Computed values

revPBE0 run on tetragonal AgAuIn2S4 (I-4) finished: average volume per atom = 24.9 Å³/atom
PET-OMAD-S (machine-learned potential) run on ZrIrSb (F-43m) finished: average volume per atom = 20.8 Å³/atom
hybrid DFT (HSE06) run on monoclinic GaAl3P3Sb (Cm), at 4 GPa finished: average volume per atom = 21.5 Å³/atom
DFT (LDA) run on monoclinic Cs2Mg2CuAgSe4 (C2/m) finished: average volume per atom = 27.0 Å³/atom
PET-MAD-S 1.6 (machine-learned potential) run on KGaSi (P-6m2) finished: average volume per atom = 26.5 Å³/atom
DFT (r2SCAN) run on Sr2MgSb2 (Cmc21), -2.4% uniaxial strain along [001] finished: average volume per atom = 33.9 Å³/atom
DFT (r2SCAN) run on orthorhombic Mg2Zn3Te5 (Imm2) finished: average volume per atom = 30.6 Å³/atom
r²SCAN+D3(BJ)-ATM run on monoclinic In3Ga3Sb2P4 (Cm) finished: average volume per atom = 25.2 Å³/atom
WC run on beta-platinum dioxide, uniaxially strained by -3% along [001] finished: average volume per atom = 10.5 Å³/atom
DFT (r2SCAN) run on orthorhombic Nb4TiN5 (Amm2) finished: average volume per atom = 10.6 Å³/atom
rigid-ion Morse (force field) run on monoclinic monocalcium aluminate (P2_1/m) finished: average volume per atom = 10.2 Å³/atom; vs experiment: CaAl2O4 (P21/c): volume = 12.73 Å³/atom (diffraction)
SevenNet-l3i5 (machine-learned potential) run on rhombohedral Pb4SnS4Se (R3m) finished: average volume per atom = 27.3 Å³/atom